DFT results

When orthorhombic LaHfC (#59) is calculated with optB88-vdW, the volume is 21 Å³/atom.
When InGeGaSe3 (Fmm2) is calculated with r2SCAN meta-GGA, the volume is 23 Å³/atom.
When monoclinic ordered Mg$_{0.25}$Cd$_{0.5}$Hg$_{0.25}$Se$_{0.25}$Te$_{0.75}$ (#8) is calculated with r2SCAN meta-GGA, the volume is 33 Å³/atom.
When hexagonal Mg$_{3}$Ir$_{2}$RhIn$_{3}$ (#189) is calculated with r2SCAN meta-GGA, the volume is 17 Å³/atom.
When tetragonal ordered GeS$_{0.5}$Se$_{0.5}$ (#141) is calculated with PET-MAD-S 1.6 (machine-learned potential), the volume is 21 Å³/atom.
We ran r2SCAN meta-GGA on Cs2Ga2SeTe3 (C2) and found that its volume is 38 Å³/atom.
We ran LAK on rhombohedral BaAg$_{2}$Zn (#166) and found that its volume is 29 Å³/atom.
We ran DFT (PBEsol) on MgGa2GeN4 (I-42m) (-1% uniaxial strain along [001]) and found that its volume is 12 Å³/atom.
We ran HSE12 on tetragonal RuCoNiAl$_{3}$ (#99) (-1% (001) biaxial strain) and found that its volume is 12 Å³/atom.
When orthorhombic Cd$_{6}$S$_{5}$Se (#25) is calculated with DFT (PBEsol), the volume is 25 Å³/atom.
We ran SevenNet-l3i5 (machine-learned potential) on CaCuF4 (P21/c) and found that its volume is 14 Å³/atom. As measured, CaCuF4 (I4/mcm) has a volume of 12.43 Å³/atom (diffraction).
We ran PET-OMAD-S (machine-learned potential) on tetragonal BaPtIrGe$_{2}$ (#119) and found that its volume is 21 Å³/atom.
We ran PET-OMat-S (machine-learned potential) on tetragonal LaRu$_{2}$P$_{2}$ (#139) and found that its volume is 18 Å³/atom.
We ran HISS on SbGa3P3As (R3m) and found that its volume is 23 Å³/atom.
When tetragonal Ta$_{3}$Zr$_{5}$ (#123) is calculated with r2SCAN+D3(BJ)+SOC, the volume is 21 Å³/atom.
When orthorhombic Ta$_{2}$NbSi (#40) (+0.5% (010) biaxial strain) is calculated with HSE03+SOC, the volume is 17 Å³/atom.